Computed values

compound  symmetry  system  theory  result  measured
monoclinic barium gallium arsenide BaGa2As2  No. 14  +1.2% (001) biaxial strain  DFT (PBE)  unit cell dimension a 7.717 Å; lattice constant b 10.24 Å; unit-cell edge length c 7.656 Å; crystallographic density D_x 5.210 g/cm3; ⟨d_NN⟩ 2.707 Å; shortest bond length from As to its first coordination sphere 2.555 Å  BaGa2As2 (P21/c): a = 7.495 Å (single crystal, single-crystal X-ray diffraction, on the paper's own axes); unstrained BaGa2As2 (phase not stated): density = 5.53 g/cm³ (200 K, calculated from X-ray cell)
HfTa2C3  Cmcm  -  DFT (PBEsol)  E_f -0.8 eV atom⁻¹  -
cubic barium calcium titanium oxide BaCaTi2O6  No. 225  -  HSE06 hybrid DFT  theoretical direct band gap 3.339 eV  -
trigonal HfSiC2  No. 156  -0.5% (11-20) biaxial strain  DFT (PBE)  strain along the (11-20) plane normal 0.351 %  -
rhombohedral strontium niobium oxide SrNb3O6  No. 160  -  MACE-MPA-0 (machine-learned potential)  Hill-averaged shear modulus G_H 30.81 GPa; aggregate Young's modulus Y (VRH) 86.33 GPa; C11 248.1 GPa; C12 119.7 GPa; C13 83.89 GPa; C33 243.1 GPa  -
IrCoNiSi6  I4mm  +3% biaxial strain in the (001) plane, other dimensions held  DFT (PBE)  ⟨d_NN⟩ 2.408 Å; shortest bond length from Co to its first coordination sphere 2.369 Å; longest center-to-vertex distance in the Co coordination polyhedron 2.414 Å  -
rhombohedral AuMnC2O6  No. 148  -  DFT-LDA  cell volume per atom 10 Å^3/atom  -
tetragonal calcium titanium oxide CaTiO3  No. 99  -  HSE06+D3(BJ)-ATM  theoretical band gap 3.8 eV  CaTiO3 (Pnma): band gap = 3.2 eV (powder, 295 K, UV-vis absorption)
rhombohedral TaNbMn2Ru4 intermetallic  No. 166  -2% (0001) biaxial strain  MACE-MPA-0 (machine-learned potential)  ΔE vs. the undeformed cell 17.08 meV per atom; average in-plane stress (tensile positive) -9.429 GPa  -
cinnabar (HgS)  -  -1% (0001) biaxial strain  PET-OMat-S+D3(BJ) (machine-learned potential)  cell volume per atom 23 Å^3/atom  unstrained HgS (P3221): volume = 23.55 Å³/atom (diffraction)
tetragonal VGeSi  No. 99  -  DFT-LDA  E_f -0.3 eV atom⁻¹  -
tetragonal potassium sodium magnesium fluoride KNaMgF4  No. 107  -3.6% (001) biaxial strain  DFT (PBEsol)  ΔE vs. the undeformed cell 15.73 meV per atom; average in-plane stress (tensile positive) -5.165 GPa  -